Calculated properties

crystal, symmetry, case, method, remark, result, experimental value
Mg₂MnZnO₄, P4mm, -, SevenNet-l3i5 (machine-learned potential), not the ground state, "c44 76.30 GPa; Poisson's ratio (Voigt–Reuss–Hill average) 0.290; speed of sound (longitudinal, polycrystalline) 6.838 km/s; v_t (polycrystal) 3.720 km/s; elastic-constant Debye temperature T_D 569.0 K", -
CuScHfTiO₆, R3, -, SevenNet-l3i5 (machine-learned potential), -, "c44 40.60 GPa; Poisson's ratio (Voigt–Reuss–Hill average) 0.339; speed of sound (longitudinal, polycrystalline) 5.828 km/s; v_t (polycrystal) 2.878 km/s; elastic-constant Debye temperature T_D 423.0 K", -
Zn3HgSTe3, P3m1, -, PET-OMat-S (machine-learned potential), -, c44 16.64 GPa, -
ordered LuSc₀.₅In₀.₅N₂, R3m, -, PET-MAD-S 1.6+D3(BJ) (machine-learned potential), -, c44 111.2 GPa, -
LuIn₂Al, P4/mmm, lattice fixed to that of LuIn₂Ga, PW91, -, "c44 26.73 GPa; Poisson's ratio (Voigt–Reuss–Hill average) 0.289; speed of sound (longitudinal, polycrystalline) 3.488 km/s; v_t (polycrystal) 1.900 km/s; elastic-constant Debye temperature T_D 222.8 K", -
PdPtNi2, R-3m, -, EAM (force field), -, "c44 50.37 GPa; Poisson's ratio (Voigt–Reuss–Hill average) 0.357; speed of sound (longitudinal, polycrystalline) 4.324 km/s; v_t (polycrystal) 2.036 km/s; elastic-constant Debye temperature T_D 291.1 K", -
Co₃Ag, P6̄m2, -, EAM (force field), -, "c44 47.79 GPa; Poisson's ratio (Voigt–Reuss–Hill average) 0.350; speed of sound (longitudinal, polycrystalline) 4.914 km/s; v_t (polycrystal) 2.358 km/s; elastic-constant Debye temperature T_D 337.6 K", -
Ga3InSb4, R3m, -, MACE-MPA-0 (machine-learned potential), -, c44 19.78 GPa, -
Zr₄GeO₁₀, R3̄m, -, SevenNet-l3i5 (machine-learned potential), -, "c44 139.9 GPa; Poisson's ratio (Voigt–Reuss–Hill average) 0.348; speed of sound (longitudinal, polycrystalline) 7.410 km/s; v_t (polycrystal) 3.575 km/s; elastic-constant Debye temperature T_D 538.0 K", -
rock-salt YS, Fm-3m, -, DFT (PBEsol), -, "c44 23.61 GPa; melting temperature T_m 2551 K; Poisson's ratio (Voigt–Reuss–Hill average) 0.302; speed of sound (longitudinal, polycrystalline) 5.815 km/s; v_t (polycrystal) 3.096 km/s; elastic-constant Debye temperature T_D 377.3 K", "C44 = 30 GPa, melting point = 2333 K (quoted from Samsonov's handbook), Poisson's ratio = 0.284 (NaCl type, polycrystal), longitudinal speed of sound = 5.79 km/s (from the elastic constants, on a single crystal), transverse speed of sound = 3.181 km/s (single crystal, isotropic average of ultrasonic single-crystal elastic constants), Debye temperature = 387 K (NaCl structure, from elastic constants, from measured elastic constants)"
Ga₃AsSb₂, I4̄m2, -, PBE+D3, doubtful, "c44 39.57 GPa; Poisson's ratio (Voigt–Reuss–Hill average) 0.256; estimated Vickers hardness (empirical correlation) 4.684 GPa; speed of sound (longitudinal, polycrystalline) 4.222 km/s; v_t (polycrystal) 2.418 km/s; elastic-constant Debye temperature T_D 264.9 K", -
Zn₂BVO₆, R3, -, PET-OMat-S (machine-learned potential), -, "c44 26.14 GPa; Poisson's ratio (Voigt–Reuss–Hill average) 0.329; speed of sound (longitudinal, polycrystalline) 6.380 km/s; v_t (polycrystal) 3.219 km/s; elastic-constant Debye temperature T_D 498.0 K", -
Nb₄VN₅, I4/mmm, -, MACE-MPA-0 (machine-learned potential), -, "c44 54.44 GPa; Poisson's ratio (Voigt–Reuss–Hill average) 0.351; speed of sound (longitudinal, polycrystalline) 7.093 km/s; v_t (polycrystal) 3.395 km/s; elastic-constant Debye temperature T_D 517.2 K", -
CoZnO2, P3m1, -, rigid-ion Morse (force field), not the ground state, c44 41.37 GPa, -
NbP, I41md, -, PET-OMAD-S (machine-learned potential), -, "c44 91.18 GPa; Poisson's ratio (Voigt–Reuss–Hill average) 0.276; speed of sound (longitudinal, polycrystalline) 6.753 km/s; v_t (polycrystal) 3.757 km/s; elastic-constant Debye temperature T_D 498.9 K", "C44 = 109 GPa (tetragonal non-centrosymmetric, single crystal, 77 K, ultrasound pulse-echo)"
SrMg2In, P4/mmm, -, PET-MAD-S 1.6 (machine-learned potential), doubtful: it relaxed to a cell whose proportions differ from the given one's by over 8%, "c44 27.10 GPa; Poisson's ratio (Voigt–Reuss–Hill average) 0.285; speed of sound (longitudinal, polycrystalline) 3.729 km/s; v_t (polycrystal) 2.046 km/s; elastic-constant Debye temperature T_D 221.8 K", -